First-principles data

| Crystal | Symmetry | System | experiment | Theory | Remark | Result |
|---|---|---|---|---|---|---|
| Sn3Si7 | I-4m2 | at 0.5 GPa | - | LAK | - | N(E) within ~0.2 eV of EF 0.085 states/eV per atom |
| GaAl2Sb3 | C222 | - | - | PET-OMAD-S (machine-learned potential) | - | bulk elastic modulus 48 GPa |
| WFe3 | Pm-3m | - | - | OFR2 | - | E_f 0.11 eV atom⁻¹ |
| Mg3CuZn2 | P4/mmm | - | - | DFT-PBEsol | - | bulk elastic modulus 61 GPa |
| SrHfO3 | Cmcm | +3% biaxial strain in the (010) plane, other dimensions held | unstrained SrHfO3 (orthorhombic perovskite, Pnma): static permittivity = 26.2 (300 K, parallel-plate capacitance) | DFT-PBEsol | - | static relative permittivity 100.2 |
| InB4P4Sb | I-4 | in the GaB4P4Sb lattice | - | WC | - | calculated band gap 0.98 eV |
| 211 MAX phase Hf2AlC | - | - | - | hybrid DFT (HSE06) | without LO-TO splitting | highest Γ-point phonon frequency 616 cm-1 |
| Pb2Si | P3m1 | - | - | LDA (VWN) | - | N(E) within ~0.2 eV of EF 0.218 states/eV per atom |
| Pb2ZnI6 | P-31m | on the lattice of Pb2CdI6 | - | HSE06+D3 | - | avg. NN distance rNN 2.972 angstrom; average distance from the Zn site to its 6 nearest neighbors 2.895 angstrom |
| TiHfC2 | R-3m | - | - | DFT (r2SCAN) | without LO-TO splitting | highest Γ-point phonon frequency 716 cm-1 |
| MgHfZn | P4/nmm | - | - | DFT (r2SCAN) | - | bulk resistivity at room temperature 30.1 micro-ohm cm |
| fluorite-type PtSn2 | - | under biaxial strain of +2.4% in the (110) plane, other dimensions fixed | - | DFT-PBEsol | - | lowest zone-centre optic mode frequency (negative when imaginary) 108.4 cm-1 |
| LaNi2In | R-3m | - | - | DFT-PBEsol | without LO-TO splitting | highest Γ-point phonon frequency 220 cm-1 |
| HgBe3S2Se2 | Cmm2 | - | - | GW (G0W0 from PBEsol) | - | calculated band gap 2.81 eV |
| AlW2Mo5 | I4/mmm | - | - | PET-OMat-S (machine-learned potential) | without LO-TO splitting | highest Γ-point phonon frequency 317 cm-1 |
| In2GaN3 | P-3m1 | -0.75% uniaxial strain along [0001] | - | r2SCAN+SOC | - | calculated band gap 0.91 eV |
| ZrP2 | P6/mmm | - | ZrP2 (Pnma): volume = 16.69 Å³/atom (diffraction) | DFT (LDA) | - | atomic volume 15.7 Å3/atom |
| Ti3Cu3SiGe2 | P-62m | in the Sc3Cu3SiGe2 lattice | - | hybrid DFT (HSE06) | - | N(E) within ~0.2 eV of EF 0.683 states/eV per atom |
| MgZnInSn | P3m1 | - | - | SOGGA | - | atomic volume 23.4 Å3/atom |
| ScY2LuO6 | P3m1 | - | - | MACE-MPA-0 (machine-learned potential) | - | lowest zone-centre optic mode frequency (negative when imaginary) 71.70 cm-1 |
| InAl | Cmcm | - | - | GAM | - | Fermi-surface average of vF 11.80 10⁵ m/s |
| AgCuF6 | P312 | - | - | DFT-PBEsol | - | atomic volume 12.0 Å3/atom |
| V | Pm-3n | - | V (Im-3m): volume = 13.94 Å³/atom (diffraction) | hybrid DFT (HSE06) | - | atomic volume 13.3 Å3/atom |
| CaHAs | Pnma | - | - | DFT (LDA) | - | effective mass of electrons 0.42 mₑ |